{"compound": "Y2Ir3Ga", "space_group": "R-3m, #166", "method": "r2SCAN", "mean atomic volume [A^3/atom]": 18}
{"compound": "Al4N2PSb", "space_group": "Pm, #6", "method": "PBEsol", "mean atomic volume [A^3/atom]": 16}
{"compound": "Mg3ZnO4", "space_group": "P4/mmm, #123", "method": "SevenNet-l3i5 (machine-learned potential)", "mean atomic volume [A^3/atom]": 10}
{"compound": "PbB2ZrS3O3", "space_group": "P1", "method": "PBEsol", "mean atomic volume [A^3/atom]": 17}
{"compound": "Rb4PI", "space_group": "R-3m, #166", "method": "HSE06", "mean atomic volume [A^3/atom]": 51}
{"compound": "HgI2", "space_group": "Cmc21", "system": "at 2 GPa", "expt.": "HgI2 (Cmc21) at ambient pressure: volume = 40.75 Å³/atom (diffraction)", "method": "PBEsol+D3(BJ)", "remark": "doubtful", "mean atomic volume [A^3/atom]": 31}
{"compound": "Al2PSb", "space_group": "R3m, #160", "system": "(0001) plane strained biaxially by -1.2%", "method": "LDA", "mean atomic volume [A^3/atom]": 24}
{"compound": "AgCuBi", "space_group": "C2/m, #12", "method": "HSE06", "mean atomic volume [A^3/atom]": 21}
{"compound": "RbCdBiF6", "space_group": "P312, #149", "method": "LDA", "mean atomic volume [A^3/atom]": 19}
{"compound": "Ta2VMoGa2", "space_group": "P-4m2, #115", "method": "HSE06", "mean atomic volume [A^3/atom]": 16}
{"compound": "ZrTa2", "space_group": "Fd-3m", "method": "rMS-RPBEl", "mean atomic volume [A^3/atom]": 20}
{"compound": "SrPtWO6", "space_group": "P312, #149", "method": "r2SCAN+D3(BJ)-ATM", "mean atomic volume [A^3/atom]": 14}
{"compound": "ZnTiGa2", "space_group": "P4/mmm, #123", "method": "HSE03", "mean atomic volume [A^3/atom]": 15}
{"compound": "ZrMoSe3Te", "space_group": "P3m1, #156", "system": "(0001) plane strained biaxially by -0.5%", "method": "LDA", "mean atomic volume [A^3/atom]": 22}
{"compound": "NaLi2Zr3Rh3Sn3", "space_group": "Imm2", "system": "at 6 GPa", "method": "HSE06", "mean atomic volume [A^3/atom]": 16}
{"compound": "ZrSn2S3Se3", "space_group": "P3m1", "method": "r2SCAN+D3(BJ)-ATM", "mean atomic volume [A^3/atom]": 25}
{"compound": "Ag2ZnSiSTe3", "space_group": "Cm, #8", "method": "rMS-RPBEl", "mean atomic volume [A^3/atom]": 28}
{"compound": "2H-CuAlO2", "space_group": "P63/mmc, #194", "expt.": "volume = 9.99 Å³/atom (diffraction)", "method": "r2SCAN", "mean atomic volume [A^3/atom]": 10}
{"compound": "Ga2MoWO8F2", "space_group": "P-4m2, #115", "system": "uniaxial [100] strain of +0.8%", "method": "PET-OMat-S+D3(BJ) (machine-learned potential)", "mean atomic volume [A^3/atom]": 13}
{"compound": "InGa2Al3As4Sb2", "space_group": "Cm", "system": "+3% uniaxial strain along [100]", "method": "HISS", "mean atomic volume [A^3/atom]": 26}
{"compound": "NaZnP", "space_group": "P4/nmm, #129", "method": "r2SCAN", "mean atomic volume [A^3/atom]": 18}
{"compound": "MgCdZn3O5", "space_group": "Imm2, #44", "method": "PBEsol", "mean atomic volume [A^3/atom]": 13}
{"compound": "Mg4Hg2Se2TeS3", "space_group": "C2", "method": "r2SCAN", "mean atomic volume [A^3/atom]": 27}
{"compound": "In2Hf2O7", "space_group": "C2/m, #12", "method": "HSE06", "mean atomic volume [A^3/atom]": 15}
{"compound": "Zr2Cr3Ir", "space_group": "R-3m, #166", "method": "PBEsol", "mean atomic volume [A^3/atom]": 15}
{"compound": "MgMn3Se2Te2", "space_group": "P3m1, #156", "system": "under 8 GPa pressure", "method": "PBEsol", "mean atomic volume [A^3/atom]": 21}
{"compound": "In4PNSb2", "space_group": "Amm2", "method": "AM05", "mean atomic volume [A^3/atom]": 27}
{"compound": "SrCaIr4Ge4", "space_group": "Cmmm, #65", "system": "(001) plane strained biaxially by +1.5%", "method": "SCAN", "mean atomic volume [A^3/atom]": 18}
{"compound": "Ba4Mg2PtAuSn4", "space_group": "Imm2, #44", "method": "HSE06", "mean atomic volume [A^3/atom]": 33}
{"compound": "GeO2", "space_group": "I4/m, #87", "expt.": "GeO2 (P42/mnm): volume = 9.26 Å³/atom (diffraction)", "method": "rigid-ion Morse (force field)", "mean atomic volume [A^3/atom]": 12}
{"compound": "CuScSe2", "space_group": "P3m1", "method": "r2SCAN+SOC", "mean atomic volume [A^3/atom]": 25}
{"compound": "Li3Tl", "space_group": "Fm-3m, #225", "system": "(111) plane strained biaxially by +0.5%", "expt.": "unstrained Li3Tl (Fm-3m): volume = 18.55 Å³/atom (diffraction)", "method": "PBEsol", "mean atomic volume [A^3/atom]": 18}